{"compound": "kawazulite (Bi2Te2Se)", "method": "r2SCAN+rVV10", "ΔHf [eV atom⁻¹]": -0.3, "observed": "formation enthalpy -102 kJ/mol (at 298 K, by electromotive force measurements)"}
{"compound": "rhombohedral Pb4Bi2S7", "space_group": "R-3m", "method": "G0W0 from r2SCAN (with r2SCAN's spin-orbit coupling added)", "calculated lowest direct energy gap at the G0W0 level including spin–orbit interaction [eV]": 0.65, "calculated direct QP gap minus fundamental QP gap (G_0W_0, SOC included) [eV]": 0.00}
{"compound": "hafnium tin carbide MAX phase", "method": "r2SCAN", "mass density [g/cm³]": 11.70, "energy relative to the most stable decomposition products [meV/atom]": -25, "atomisation energy per atom [eV atom⁻¹]": 6.77, "DOS at the Fermi level [per eV per atom]": 0.37, "observed": "density 11.8 g/cm³"}
{"compound": "cubic NbIn31P32", "space_group": "P-43m", "method": "r2SCAN", "V/N [A^3/atom]": 26}
{"compound": "thortveitite (Sc2Si2O7)", "space_group": "C2/m", "method": "r2SCAN", "electronic part of the relative permittivity (εel)": 3.33, "lowest optical phonon frequency at Γ [cm^-1]": 139, "maximum phonon frequency ω_max at Γ (with NAC) [cm^-1]": 1226}
{"compound": "trigonal LiPdCu", "space_group": "P3m1", "method": "r2SCAN", "shear modulus [GPa]": 36, "elastic modulus [GPa]": 96}
{"compound": "hexagonal Cr5N6", "space_group": "P63/mcm", "system": "point defect Mg_i", "method": "r2SCAN+U", "binding energy of a single interstitial Mg atom [eV]": 2.68, "voltage for inserting one magnesium atom [V]": 1.34, "lattice volume expansion due to a single magnesium interstitial [Å^3]": 10.9, "change in total magnetic moment of the cell on adding one Mg atom [Bohr magnetons]": 1.09}
{"compound": "orthorhombic scandium tantalate (ScTaO4)", "space_group": "Pbcn", "method": "r2SCAN", "ΔHf [eV atom⁻¹]": -3.4}
{"compound": "pyrochlore Y2Mn2O7", "method": "HSE06", "calculated Eg (direct) [eV]": 2.71, "calculated band-gap energy (incl. SOC) [eV]": 2.70}
{"compound": "orthorhombic CaGaO(BO3)", "space_group": "Ccc2", "method": "r2SCAN", "mass density [g/cm³]": 3.26, "energy relative to the most stable decomposition products [meV/atom]": 10, "atomisation energy per atom [eV atom⁻¹]": 5.92}
{"compound": "orthorhombic Ba2YGaTe5", "space_group": "Cmc21", "system": "start: r²SCAN", "method": "GW (G0W0 from r2SCAN)", "calculated band gap [eV]": 1.5, "observed": "band gap 1.08 eV (powder, diffuse reflectance)"}
{"compound": "orthorhombic Ti3CSb", "space_group": "Cmcm", "system": "(011) surface", "method": "r2SCAN", "electron work function [eV]": 3.7}
{"compound": "monoclinic Gd2SCl4", "space_group": "C2/c", "method": "r2SCAN", "shear modulus [GPa]": 22, "elastic modulus [GPa]": 59}
{"compound": "tetragonal Y3Si2", "space_group": "P4/mbm", "system": "(201) surface", "method": "r2SCAN", "surface energy [J/m^2]": 1.2}
{"compound": "tetragonal Ag4Cd3Al", "space_group": "P4/mmm", "method": "r2SCAN", "shear modulus [GPa]": 19, "elastic modulus [GPa]": 52}
{"compound": "Er2B4C", "space_group": "Immm", "system": "(102) surface", "method": "r2SCAN", "electron work function [eV]": 3.2}
{"compound": "monoclinic Ag2CdGeTe3Se", "space_group": "Cm", "system": "point defect Cu_i", "method": "a hydrogen-like model (on r2SCAN+rVV10's band mass)", "remark": "a hydrogen-like estimate", "donor ionization energy ΔED from the conduction band edge [eV]": 0.01, "depth of the deepest CTL from the closest band edge [eV]": 0.01}
{"compound": "hexagonal Ni5Ge2", "space_group": "P63cm", "method": "PBEsol", "shear modulus [GPa]": 52, "elastic modulus [GPa]": 143}
{"compound": "monoclinic CuSn2Sb3", "space_group": "Cc", "system": "(010) surface", "method": "r2SCAN", "remark": "on (010), next to Sb and Sn", "dissociative adsorption barrier of gas-phase H2 (r2SCAN) [eV]": 0.625, "ETS(H2 dissociation, r²SCAN) [eV]": 0.62, "H2 dissociated-state energy with the fragments next to each other (r2SCAN meta-GGA) [eV]": -0.33}
{"compound": "Cu3PO4", "space_group": "P-3m1", "method": "r2SCANh", "calculated band gap [eV]": 1.7}
{"compound": "tetragonal MgIn2GeN4", "space_group": "I-42m", "system": "point defect V_N^0, μ_N at the N-rich limit", "method": "r2SCAN", "formation energy E_f [eV]": 1.8}
{"compound": "hexagonal zinc telluride (ZnTe)", "space_group": "P63mc", "method": "HSE06", "calculated Eg (direct) [eV]": 2.34, "observed": "ZnTe (F-43m): band gap 2.26 eV"}
{"compound": "C14 NbMn2", "method": "r2SCAN", "V/N [A^3/atom]": 15}
{"compound": "corundum-type Mg4Ta2O9", "method": "a calculation of effective masses (r2SCAN on HSE06's structure, without spin-orbit coupling)", "abs(Ev↑ − Ev↓) [eV]": 0.00}
{"compound": "hexagonal Sr3CoN3", "space_group": "P63/m", "system": "(0001) surface", "method": "r2SCAN", "surface energy [J/m^2]": 0.7}
{"compound": "kusachiite (copper bismuth oxide)", "method": "r2SCAN+U", "magnetization M [μ_B/atom]": 0.0}
{"compound": "cubic ScZrOs2", "space_group": "Fm-3m", "method": "r2SCAN", "shear modulus [GPa]": 99, "elastic modulus [GPa]": 254}
{"compound": "Ta4NbSi3", "space_group": "I4/mcm", "method": "r2SCAN", "shear modulus [GPa]": 121, "elastic modulus [GPa]": 308}
{"compound": "kotulskite (palladium monotelluride)", "system": "(10-10) surface, slab: large", "method": "r2SCAN", "E_ads of OOH (r2SCAN) [eV]": 4.33}
{"compound": "rhombohedral Fe5Cr(PO4)6", "space_group": "R3", "method": "r2SCAN+U", "shear modulus [GPa]": 61, "elastic modulus [GPa]": 162}
{"compound": "Bi3AuSe2", "space_group": "P-3m1", "method": "r2SCAN+rVV10", "interlayer sliding barrier [meV Å⁻²]": 2.73}
{"compound": "triclinic PbMg8Hg3S12", "space_group": "P1", "system": "(001) surface", "method": "r2SCAN", "surface energy [J/m^2]": 0.4}